* hexagonal Zr-Mn-Ga-Sn compound ZrMn6GaSn5 (P-6m2), on the lattice of ZrMn6GaPb5: HSE DOS within ~0.4 eV of EF 0.383 states/eV per atom, spin polarization near the Fermi level -18.37 %, maximum site-projected spin moment 4.289 μ_B
* PbTe (P63mc), on the lattice of HgTe: GGA-PBEsol avg. NN distance rNN 2.814 angstrom, ⟨dNN⟩ (Pb site, 4-fold coordination) 2.823 angstrom
* trigonal SnTaMoS6 (tin tantalum molybdenum sulfide) (P3m1), at 3 GPa: rev-vdW-DF2 mean atomic volume 18.6 Å3/atom
* LaHf5N4 (C2/m): PET-OMat-S (machine-learned potential) modulus of rigidity (Hill average) 81.58 GPa, E_Hill 210.7 GPa, νH 0.291, vL (polycrystal) 4.864 km/s, speed of sound (shear waves, polycrystal) 2.638 km/s, Debye temperature derived from elastic moduli 352.2 K
* tetragonal Mg-Zr-Zn compound MgZrZn (P4/nmm), +3% shear strain between [100] and [001]: GGA-PBEsol DOS within ~0.2 eV of EF 0.554 states/eV per atom, strain-induced change in total energy 3.136 meV per atom, shear stress τ 1.725 GPa
* cubic TlYbBr3 (thallium ytterbium bromide) (Pm-3m): GGA-PBEsol (remark: doubtful: two programs disagree under PBEsol) mean atomic volume 33.5 Å3/atom
* rhombohedral La2ScAlO6 (lanthanum scandium aluminum oxide) (R-3): MS2 median photon energy of the optical transitions 8.639 eV
* SrCa3O4 (Pm-3m): rigid-ion Morse (force field) bulk modulus 104 GPa
* Nb2Ir2In (P4/mbm): BEEF-vdW DOS within ~0.2 eV of EF 0.594 states/eV per atom
* rhombohedral Na2PdCl6 (sodium palladium chloride) (R-3): rev-vdW-DF2 (remark: without LO-TO splitting) highest phonon wavenumber at q = 0 (without LO–TO splitting) 330 cm⁻¹
* tetragonal Y-Fe-Au compound Y3Fe2Au (P4/mmm): PBEsol+SOC (remark: doubtful: the cell's symmetry or starting geometry may have kept it from a lower structure) DOS within ~0.2 eV of EF 0.942 states/eV per atom, maximum site-projected spin moment 2.133 μ_B
* rhombohedral MnTiCl6 (manganese titanium chloride) (R-3): PBE0 calculated band-gap energy 3.50 eV
* monoclinic C14H24Si2 (C2/m): M05-2X calculated direct band gap 8.485 eV
* trigonal PbZn7O8 (lead zinc oxide) (P3m1), +4.5% biaxial strain in the (0001) plane, other dimensions held: r²SCAN avg. NN distance rNN 2.040 angstrom, shortest O–neighbor distance in the first coordination shell 1.997 angstrom, longest O–neighbour distance in the first coordination sphere 2.099 angstrom
* tetragonal MgVF6 (magnesium vanadium fluoride) (P4/mmm), P4/mmm order with 33% unlike pairs: DFT-LDA magnetization M 0.14 μ_B/atom
* SrTa2Sb2O11 (Cm): r²SCAN enthalpy of formation -2.37 eV per atom
* monoclinic Sn2SeSO10 (C2), at 1.5 GPa: HSE calculated band-gap energy 4.39 eV
* tetragonal Li2MnCl4 (lithium manganese chloride) (I-42m), +1.6% biaxial strain in the (001) plane: MACE-MPA-0 (machine-learned potential) mean atomic volume 26.1 Å3/atom
* trigonal SnHf4S9Te (P3m1): rev-vdW-DF2 DOS within ~0.4 eV of EF 0.156 states/eV per atom
* tetragonal Mn2GeSe4 (I-42m): PET-OMat-S (machine-learned potential) (remark: doubtful: it relaxed to a cell whose proportions differ from the given one's by over 8%) modulus of rigidity (Hill average) 12.75 GPa, E_Hill 33.45 GPa, νH 0.312, vL (polycrystal) 3.284 km/s, speed of sound (shear waves, polycrystal) 1.718 km/s, Debye temperature derived from elastic moduli 189.9 K
* ZrSe2O6 (P-3m1), -3% biaxial strain in the (0001) plane: r²SCAN+D3(BJ) strain-induced change in total energy 17.05 meV per atom, average in-plane normal stress (+ tensile, − compressive) -5.713 GPa
* monoclinic Sr-Ca-Ir compound Sr2Ca3Ir2 (C2/m): HSE mean atomic volume 29.7 Å3/atom
* monoclinic C2H12Ga2N2 (P21/c), at 4 GPa: HSE06+D3(BJ) mean atomic volume 7.7 Å3/atom
* Fe13Ge3 (Pm-3m): PBEsol+DMFT largest screened d-shell local moment in the paramagnetic phase 2.312 μ_B, instantaneous d-shell moment (maximum over sites) 2.574 μ_B
* DyPo (R-3m), +2.4% biaxial strain in the (11-20) plane: SCAN+rVV10 calculated band-gap energy 0.00 eV
* triclinic TiZnCu2S2Se2 (P1): HLE16 electron effective mass 1.17 m₀
* demicheleite-(Br) (BiSBr), +1.2% biaxial strain in the (010) plane: GLLB-SC calculated band-gap energy 3.46 eV [experiment: unstrained BiSBr (Pnma): band gap = 1.95 eV (experimental value quoted from Springer Materials)]
* tetragonal Mn2CoGe (manganese cobalt germanide) (P4/mmm): DFT-LDA magnetization M 1.38 μ_B/atom [experiment: Mn2CoGe (F-43m): saturation moment per atom = 0.7475 μB (polycrystal, 5 K, SQUID)]
* trigonal AlGa3TeSe3 (P3m1): r²SCAN+D3(BJ) electron effective mass 0.19 m₀
* Sr4GeTeSe4 (I4/m): HSE calculated direct band gap 1.976 eV
* monoclinic Ti-W-Ni-Al compound TiWNiAl5 (P2), +3% uniaxial strain along [010], other dimensions held: BEEF-vdW DOS within ~0.2 eV of EF 0.652 states/eV per atom, strain-induced change in total energy 11.45 meV per atom, applied uniaxial stress (σ > 0 for tension) 7.930 GPa
* hexagonal Nb-Mn-Al compound NbMnAl (P63/mmc), spins alternating (11-20) planes: HSE DOS within ~0.4 eV of EF 0.500 states/eV per atom, maximum site-projected spin moment 3.957 μ_B, energy relative to the FM-initialized state 213.8 meV per Mn atom